Simulation summary

- Ge3Si3N8 (P31c), +3% biaxial strain in the (0001) plane: r2SCAN meta-GGA lattice constant a 8.196 Å, lattice constant c 5.695 Å, density 4.151 g/cm³, mean distance to the nearest neighbour 1.782 Å, shortest distance from N to its first shell of neighbours 1.749 Å, longest distance from N to its first shell of neighbours 1.900 Å
- trigonal GaAl2P3 (P3m1): DFT (PBEsol) lattice constant a 3.861 Å, lattice constant c 9.455 Å, density 2.946 g/cm³, mean distance to the nearest neighbour 2.363 Å
- cubic Laves phase HfNi2: DFT (PBEsol) lattice constant a 6.825 Å, density 12.37 g/cm³, mean distance to the nearest neighbour 2.552 Å [observed: a = 6.906 Å (diffraction)]
- tetragonal SrAg2Sn2 (I4/mmm): DFT-LDA lattice constant a 4.604 Å, lattice constant c 11.26 Å, density 7.525 g/cm³, mean distance to the nearest neighbour 2.876 Å [observed: a = 4.67, c = 11.73 Å (diffraction)]
- tetragonal LaEuP2O8 (I-4m2), biaxial ε_∥ = -2%, (110) plane: DFT (PBEsol) lattice constant a 7.158 Å, lattice constant c 6.091 Å, density 5.123 g/cm³, mean distance to the nearest neighbour 1.694 Å, shortest distance from O to its first shell of neighbours 1.546 Å, longest distance from O to its first shell of neighbours 1.550 Å
- orthorhombic ordered Ba0.5Ca0.5Si2 (C222_1), biaxial ε_∥ = +1.5%, (010) plane: DFT (PBEsol) lattice constant a 9.240 Å, lattice constant b 9.226 Å, lattice constant c 6.621 Å, density 3.410 g/cm³, mean distance to the nearest neighbour 2.657 Å, shortest distance from Ba to its first shell of neighbours 3.254 Å
- monoclinic Si2GeO6 (C2): r2SCAN meta-GGA lattice constant a 8.650 Å, lattice constant b 4.903 Å, lattice constant c 5.495 Å, density 3.204 g/cm³, mean distance to the nearest neighbour 1.631 Å, β of the conventional cell 90.57 °
- trigonal In2AlSb2As (P3m1), biaxial ε_∥ = +2.4%, (0001) plane: DFT (PBEsol) lattice constant a 4.524 Å, lattice constant c 10.63 Å, density 5.069 g/cm³, mean distance to the nearest neighbour 2.659 Å, shortest distance from Sb to its first shell of neighbours 2.730 Å, longest distance from Sb to its first shell of neighbours 2.814 Å